DFT results

crystal; space group; case; method; remark; result; lab value
Hf2ZrN; Cmmm; B substituting for N, 1 in 9; r²SCAN; -; "a-axis lattice constant 4.862 Å; b lattice parameter 9.149 Å; c lattice constant 3.211 Å; mean distance between the dopant and its 6 nearest neighbours 2.317 Å; relative change in volume per atom 1.095 %"; -
Sr2Ni3; -; (100) surface slab, thickness ≈ 8 Å, Eu substituted for the outermost Sr; r²SCAN; doubtful: the cells may be in different spin or electronic states, so their differences needn't come from the stated change; work function φ 2.8 eV; -
Mn3Ga2Al2; -; (100) surface slab, around 8 Å in thickness, indices relative to the ordered structure's axes, outermost Al exchanged for Sn; PBEsol; -; net magnetization 1.1 Bohr magnetons per atom; -
L12 AuCu3; Pm-3m; Co substituting for Au, 1 in 8; PBEsol; -; "density of states N(E) averaged over approximately E_F ± 0.4 eV 0.350 states/eV per atom; spin polarization P close to the Fermi level -18.10 %; maximum atom-resolved spin moment 1.146 μB"; -
MgZn2Te3(010) surface; Cc; d_slab = 6.6 Å; HSE06; -; calculated E_g^dir 2.864 eV; -
Ag2CuIn4; C2/m; (001) surface, 10.8 Å film; r²SCAN; doubtful; density of states N(E) averaged over approximately E_F ± 0.2 eV 0.406 states/eV per atom; -
ordered Sn0.375Ge0.625; Cm; neutral Ge monovacancy (VGe) (site 4 of 5), supercell of 32 atoms; HSE06; -; density of states N(E) averaged over approximately E_F ± 0.4 eV 0.154 states/eV per atom; -
Co3Cu2; Cm; neutral Co monovacancy (VCo) (site 5 of 6), in the copper-rich limit, using a cell of 30 atoms; HSE06; doubtful: it includes the strain energy of another functional's geometry; E_f 0.8 eV; -
Y8Ge3TeSe4; R-3m; neutral Y self-interstitial (Y(i)), supercell of 32 atoms; r²SCAN; -; maximum host-atom displacement 0.536 Å; -
SnGe9Si6; R3m; neutral Ge vacancy (site 5 of 9), 48-atom cell, from the pure elements; MACE-MPA-0 (machine-learned potential); -; E_f 2.1 eV; -
RuPtNi2Al2; P4mm; neutral Pt-on-Al antisite (PtAl) (8-fold site), supercell of 24 atoms; r²SCAN; -; density of states N(E) averaged over approximately E_F ± 0.4 eV 0.837 states/eV per atom; -
Sc3NO3; P21/m; C substituting for N, 1 in 4; PBEsol; -; calculated energy gap between occupied and unoccupied states 0.000 eV; -
MgTiIrRh; F-43m; Ag substituting for Rh, 1 in 8; r2SCAN+SOC; -; density of states N(E) averaged over approximately E_F ± 0.4 eV 0.338 states/eV per atom; -
Ta5VCN5; P3m1; neutral C monovacancy (v(C)), supercell of 48 atoms; OFR2; -; density of states N(E) averaged over approximately E_F ± 0.4 eV 0.243 states/eV per atom; -
BaAgP(11-20) surface; P6_3/mmc; d_slab = 8.9 Å; PBEsol; -; calculated electronic band gap 0.6 eV; -
Sr2Ca2FePtO8; Amm2; -; PBEsol; -; enthalpy of formation -2.2 eV atom⁻¹; -
MgPt4NiPd3; Fmm2; -; PBEsol; -; "density 15.18 g cm⁻³; mean NN distance 2.677 Å; a-axis lattice constant 3.818 Å; b lattice parameter 11.54 Å; c lattice constant 11.74 Å; mean nearest-neighbour (NN) distance of palladium for a coordination number of 12 2.734 Å"; -
Pd3AuCu4Sn4; I4mm; -; PBEsol; doubtful; density of states N(E) averaged over approximately E_F ± 0.4 eV 0.412 states/eV per atom; -
Sc2PtPd(110) surface; Fm-3m; d_slab = 9.2 Å; HSE06; -; calculated electronic band gap 0.0 eV; -
H2HgNBr; Pmma; -; HSE06+D3; -; "density 5.939 g cm⁻³; mean NN distance 1.527 Å; a-axis lattice constant 6.854 Å; b lattice parameter 4.528 Å; c lattice constant 5.343 Å; mean nearest-neighbour (NN) distance of bromine for a coordination number of 2 2.474 Å"; a = 6.761 Å (on the paper's own axes)
ordered Zr0.25Ti0.75Se2; -; neutral Se monovacancy (VSe) (next to 2 Ti and 1 Zr) in a sheet, pure-element reservoirs, 36-atom supercell; PET-OMat-S (machine-learned potential); -; E_f 1.5 eV; -
Co3Ni3Cu; R3m; Fe substituting for Co (next to 9 Co and 3 Cu), 8.33% Fe; r²SCAN; -; "density of states N(E) averaged over approximately E_F ± 0.4 eV 0.916 states/eV per atom; spin polarization P close to the Fermi level -69.28 %; total magnetization of the cell 29.99 μB; maximum atom-resolved spin moment 2.824 μB"; -
CuGa2AsTe2; -; (100) surface slab, around 10 Å in thickness, indices relative to the ordered structure's axes, outermost As exchanged for P; HSE06; -; calculated electronic band gap 0.4 eV; -
Hf6VBi2; P31m; Sn-on-Bi substitution (Sn(Bi)), 1 of 6 replaced; rev-vdW-DF2; -; density of states N(E) averaged over approximately E_F ± 0.4 eV 0.797 states/eV per atom; -
CoCrAs2; Pmn2_1; -; HSEsol; -; "density of states N(E) averaged over approximately E_F ± 0.4 eV 0.305 states/eV per atom; spin polarization P close to the Fermi level 31.52 %; maximum atom-resolved spin moment 2.906 μB"; -
Ca3Pd2As4; C2/m; -; r²SCAN; -; V/N 22 Å^3/atom; -
In2AlPAs2(10-10) surface; P-3m1; d_slab = 6.7 Å; r²SCAN; -; density of states N(E) averaged over approximately E_F ± 0.2 eV 0.175 states/eV per atom; -
NaGeSb; P6_3mc; -; PET-OMat-S (machine-learned potential); -; B_0 28 GPa; -
wurtzite ZnS; -; Cr-on-Zn substitution (CrZn), dopant: Cr, 5.56%; PBEsol; -; "total magnetization of the cell 4 μB; maximum atom-resolved spin moment 3.264 μB"; -
Y2NiGe3; P6/mmm; -; MACE-MPA-0 (machine-learned potential); -; enthalpy of formation -0.8 eV atom⁻¹; -
Ti5N; C2/c; -; HSE06; -; density of states N(E) averaged over approximately E_F ± 0.4 eV 0.472 states/eV per atom; -
CuNiP; F-43m; -; r²SCAN; -; density of states N(E) averaged over approximately E_F ± 0.4 eV 0.577 states/eV per atom; -